Computed values

| crystal | symmetry | case | theory | remark | result | observed |
|---|---|---|---|---|---|---|
| Ge<sub>5</sub>SSe<sub>2</sub>Te<sub>2</sub> (010) surface | Cm | 8.0 Å slab | LDA | - | conduction band minimum below the vacuum level 4.22 eV | - |
| WSSe | R3m | sheet, 3 layers | WC | doubtful | E<sub>vac</sub> − E<sub>VBM</sub> 4.06 eV | - |
| α-MoO<sub>3</sub> | - | two-dimensional (2D) nanosheet, layer number N = 1 | HSE06@PBE | - | E<sub>vac</sub> − E<sub>VBM</sub> 9.57 eV | MoO3 (Pnma): ionisation energy 9.5 eV |
| Zn<sub>2</sub>Ga<sub>3</sub>AlO<sub>8</sub> | R-3m | neutral V<sub>Zn</sub>, 28 atoms per supercell | PBEsol+D3(BJ) | - | computed maximum gap around the Fermi energy 2.736 eV; computed E<sub>LUMO</sub> − E<sub>HOMO</sub> 0.000 eV | - |
| YNbO<sub>4</sub> | F222 | - | PBE | - | average volume per atom 14.9 Å³ per atom | YNbO4 (C2/c): volume 12.36 Å³/atom (diffraction) |
| K<sub>8</sub>TiPbO<sub>8</sub> | P1 | - | r2SCAN+rVV10 | - | computed energy band gap 2.23 eV | - |
| SrCuP | P63/mmc | Sn substituting for P, 1 in 8 | r2SCAN+D3(BJ)-ATM | - | DOS near E<sub>F</sub> (about ±0.4 eV) 0.143 states/eV per atom | - |
| BaIn<sub>4</sub>Si<sub>3</sub> | P4/mmm | neutral In<sub>Si</sub> (8-fold site), vs. pure elements, 32 atoms/cell | LDA | doubtful: it includes the strain energy of another functional's geometry | E<sub>f</sub> -0.80 eV | - |
| Ba<sub>2</sub>ZrTiO<sub>6</sub> | Fm-3m | neutral V<sub>Zr</sub>, 40 atoms per supercell | PBE | doubtful: the moment doesn't fit the electron count, so bands are partly filled on this k-mesh | computed maximum gap around the Fermi energy 2.246 eV; computed E<sub>LUMO</sub> − E<sub>HOMO</sub> 0.000 eV | undoped Ba2ZrTiO6 (alloy, Pm-3m): band gap 3.3 eV (diffuse reflectance) |
| In<sub>4</sub>Sb<sub>3</sub>As | P-43m | - | RPBE+D3 | - | average volume per atom 34.3 Å³ per atom | - |
| LiTiO<sub>2</sub> | I4<sub>1</sub>/amd | - | PBEsol | doubtful: it includes the strain energy of another functional's geometry | formation enthalpy -2.75 eV/atom | - |
| α-quartz SiO2 | P3221 | (0001) surface, 7.3 Å film | PBEsol | - | specific surface energy 2.39 J m⁻² | SiO2 (quartz, P3121): mean surface energy 0.78 J/m² (powder) |